DFT results

ScNbO4 (No. 36), (001) in-plane biaxial strain of +2.4%, no out-of-plane cell relaxation by HSE06 → calculated smallest direct gap 4.451 eV, energy relative to the unstrained cell 13.99 meV/atom, mean in-plane stress, positive in tension 7.030 GPa; vs experiment: unstrained ScNbO4 (monoclinic wolframite-type, P2/c): band gap = 4.8 eV (powder, UV-vis diffuse reflectance)
FrNiH (No. 63) by PBEsol → bulk modulus 22 GPa
ordered GaP0.4As0.2Sb0.4 (No. 160) by HSE06 → calculated smallest direct gap 0.279 eV
Nb3Mo (No. 123) by r2SCAN → density of states within about 0.4 eV of the Fermi level 1.101 states/eV per atom
ordered AlSe0.5S0.5 (No. 10) by SCAN+rVV10 → hole mass (harmonic mean over directions) 0.557 m_e
GaAlNAs (No. 17) by N12-SX → calculated band gap 0.00 eV
InGaNBi (Pmn21) by r2SCAN → formation energy 0.13 eV per atom
KRbMg2Bi2 (P4mm) by LAK → electron effective mass 0.06 electron masses
NaLiCdTiO4 (No. 82) by MS-PBEl → volume 13.8 Å³ per atom
LiScNiSi (No. 216), +1.2% biaxial strain parallel to (001) by rev-vdW-DF2 → lowest optical phonon at the zone centre (negative if imaginary) 201.7 cm⁻¹
AuPdIn2 (No. 6) by HSE06 → calculated band gap 0.00 eV
KAgC2 (No. 123), -2.25% biaxial strain parallel to (110) by HISS → calculated band gap 3.62 eV